crystal  symmetry  case  experiment  theory  remark  result
TiSeHBr  R3m  -  -  rev-vdW-DF2  -  ΔE_f -1.02 eV per atom
RaHg2P2  P-3m1  -  -  r2SCAN+rVV10  doubtful: it includes the strain energy of another functional's geometry  ΔE_f -0.41 eV per atom
CTe2  P41212  at 2 GPa  -  HISS  doubtful: it includes the strain energy of another functional's geometry  relative enthalpy ΔH vs. the P42/mnm polymorph -296.3 meV per atom
SrSnO3  Imma  -  -  r2SCAN  doubtful  hole effective mass m_h* harmonically averaged over directions 1.667 m_e
HfNbGe2  P-6m2  pressure: 5 GPa  -  v2-sregTM  -  mean density of states in a window of roughly ±0.2 eV centred on E_F 0.508 states/eV per atom; Fermi-surface average of v_F 5.273 10⁵ m/s
Zr4N  Cmce  -  -  r2SCAN  -  ΔE_f -0.86 eV per atom
CdHgSeTe  R3m  -  -  Stillinger-Weber (force field)  -  frequency of the lowest Γ-point optical mode (negative values denote imaginary frequencies) 50.71 cm-1
Cs2InBiBr6  Fm-3m  under biaxial strain of -2% in the (001) plane  -  HSE06  -  calculated direct band gap 1.001 eV; hole effective mass m_h* harmonically averaged over directions 0.088 m_e; elastic strain energy 3.671 meV per atom; mean in-plane stress σ_∥ (positive = tensile) -0.873 GPa
Sr2LaO3F  P4/nmm  -  -  optPBE-vdW  doubtful  hole effective mass m_h* harmonically averaged over directions 1.297 m_e
Sc4GeSe3  Cmmm  -  -  optB88-vdW  -  mean density of states in a window of roughly ±0.2 eV centred on E_F 0.469 states/eV per atom
C2H4N2O2  P2_1/c  -  a = 3.493, b = 6.195, c = 8.952 Å (single crystal, 100 K, single-crystal X-ray diffraction, on the paper's own axes)  HSE06+D3  -  unit-cell edge length a 3.501 Å; b 6.147 Å; unit cell dimension c 8.879 Å; theoretical density 1.655 g/cm³; mean nearest-neighbour (NN) spacing 1.100 Å; conventional-cell β 112.4 °
Y4CSn2  I4/mmm  -  -  r2SCAN  -  unit-cell edge length a 4.791 Å; unit cell dimension c 15.93 Å; theoretical density 5.494 g/cm³; mean nearest-neighbour (NN) spacing 2.663 Å